Compound  Symmetry  lab value  Functional  Superconducting temperature by isotropic Eliashberg theory [K]
RaPd2P  No. 129  -  isotropic Eliashberg theory in PBEsol  1.1
MgRhSb  No. 216  -  isotropic Eliashberg theory in PBEsol  0.6
B2 PdBe  -  -  isotropic Eliashberg theory in PBEsol  0.7
Zr2Ta5In  No. 123  -  isotropic Eliashberg theory in PBEsol  8.2
PdBi2  No. 139  superconducting temperature 5.4 K (by resistivity and magnetisation, on a single crystal)  isotropic Eliashberg theory in PBEsol  2.9
Ta2Be  No. 140  -  isotropic Eliashberg theory in PBEsol  2.3
MgHfBi  No. 129  -  isotropic Eliashberg theory in PBEsol  0.0
Ta3AlC2  P63/mmc  -  isotropic Eliashberg theory in PBEsol  0.0
tungsten monohydride  No. 194  -  isotropic Eliashberg theory in PBEsol  0.5
lanthanum disilicide  No. 191  LaSi2 (I41/amd): superconducting temperature 2.3 K (from the heat capacity)  isotropic Eliashberg theory in PBEsol  10.2
SrAsH  No. 63  -  isotropic Eliashberg theory in PBEsol  3.8
titanium arsenide  No. 225  -  isotropic Eliashberg theory in PBEsol  5.3
CaIrSn2  Cmcm  -  isotropic Eliashberg theory in PBEsol  0.0
ThIn3  No. 221  -  isotropic Eliashberg theory in PBEsol  0.0
Na3Ba5Pt  I4mm  -  isotropic Eliashberg theory in PBEsol  0.0
β-tungsten monoboride  -  superconducting temperature 2.8 K (by magnetic measurements)  isotropic Eliashberg theory in PBEsol  5.4
TlInPb2  No. 123  -  isotropic Eliashberg theory in PBEsol  3.7
LaIr2  No. 227  superconducting temperature 0.48 K  isotropic Eliashberg theory in PBEsol  0.0
SnTaS2  P-6m2  SnTaS2 (P63/mmc): superconducting temperature 2.95 K  isotropic Eliashberg theory in PBEsol  0.2
ScIr3B  No. 221  -  isotropic Eliashberg theory in PBEsol  0.0
Sc2Rh4PbBi  No. 123  -  isotropic Eliashberg theory in PBEsol  0.0
TiBeB  P63/mmc  -  isotropic Eliashberg theory in PBEsol  0.0
NaIr2Si2  No. 139  -  isotropic Eliashberg theory in PBEsol  0.5
CaPb3  Pm-3m  superconducting temperature 0.84 K (L1_2)  isotropic Eliashberg theory in PBEsol  0.1